Computed values

Calculations on LiZnAsO4 in R3 with r²SCAN+rVV10 yield a magnetic moment of 0.00 Bohr magnetons per atom.

Calculations on SrSnF4 in P4/nmm with r²SCAN+rVV10 yield a magnetic moment of 0.00 Bohr magnetons per atom.

Calculations on FeTe2 (iron telluride) in Pa-3 with r²SCAN+rVV10 yield a magnetic moment of 0.00 Bohr magnetons per atom.

Calculations on intermetallic SrAl6 in P42/mnm with DFT (r2SCAN) yield a magnetic moment of 0.00 Bohr magnetons per atom.

Calculations on K2Pb2O3 (potassium lead oxide) in I213 with DFT (r2SCAN) yield a magnetic moment of 0.00 Bohr magnetons per atom.

Calculations on intermetallic SrPtBe in P213 with r²SCAN+rVV10 yield a magnetic moment of 0.00 Bohr magnetons per atom.

With DFT (r2SCAN), we obtain for Gd2RuPd in P4/mmm (remark: the magnetic order is undecided) a magnetic moment of 1.73 Bohr magnetons per atom.

With DFT (r2SCAN), we obtain for intermetallic Ni5Cu2 in C2/m (remark: the magnetic order is undecided) a magnetic moment of 0.00 Bohr magnetons per atom.

Calculations on ThCr2Si2-type TlCo2S2 with DFT (r2SCAN) yield a magnetic moment of 0.00 Bohr magnetons per atom. As measured, TlCo2S2 (I4/mmm) has a net moment of 0.328 μB/atom (from the saturation magnetisation).

With DFT (r2SCAN), we obtain for Pb4ZnF10 (lead zinc fluoride) in I4/mmm a magnetic moment of 0.00 Bohr magnetons per atom.

Calculations on pyrite-type NiSe2 in Pa-3 with r²SCAN+rVV10 yield a magnetic moment of 0.00 Bohr magnetons per atom.

Calculations on intermetallic Mg4Rh3PtGa in Amm2 with DFT (r2SCAN) yield a magnetic moment of 0.00 Bohr magnetons per atom.

With DFT (r2SCAN), we obtain for ScHf2S6 (scandium hafnium sulfide) in R-3m a magnetic moment of 0.00 Bohr magnetons per atom.

Calculations on CaMo6Se2S6 in R-3 with DFT (r2SCAN) (remark: the magnetic order is undecided) yield a magnetic moment of 0.09 Bohr magnetons per atom.

With r²SCAN+rVV10, we obtain for KH3F4 in R-3c a magnetic moment of 0.00 Bohr magnetons per atom.

With r²SCAN+rVV10, we obtain for NaAgBr2 (sodium silver bromide) in R-3m a magnetic moment of 0.00 Bohr magnetons per atom.

Calculations on GaHf11N12 (gallium hafnium nitride) in R3m with DFT (PBEsol) yield a magnetic moment of 0.00 Bohr magnetons per atom.

With r²SCAN+rVV10, we obtain for NaErMgCl6 in Fdd2 (remark: 4f moments left out) a magnetic moment of 0.00 Bohr magnetons per atom.

Calculations on NbO2Cl in P4/nmm with r²SCAN+D4 yield a magnetic moment of 0.00 Bohr magnetons per atom.

With DFT (r2SCAN), we obtain for ZrAs2O7 in C2/c a magnetic moment of 0.00 Bohr magnetons per atom.

Calculations on ScSeBr in Pmmn with rev-vdW-DF2 yield a magnetic moment of 0.00 Bohr magnetons per atom.

Calculations on FrSbO3 in Fd-3m with HSE06+D3 yield a magnetic moment of 0.00 Bohr magnetons per atom.

With r²SCAN+D4, we obtain for Ge2TeSe in Pm a magnetic moment of 0.00 Bohr magnetons per atom.

With DFT (r2SCAN), we obtain for TlZnF3 (thallium zinc fluoride) in Pm-3m a magnetic moment of 0.00 Bohr magnetons per atom.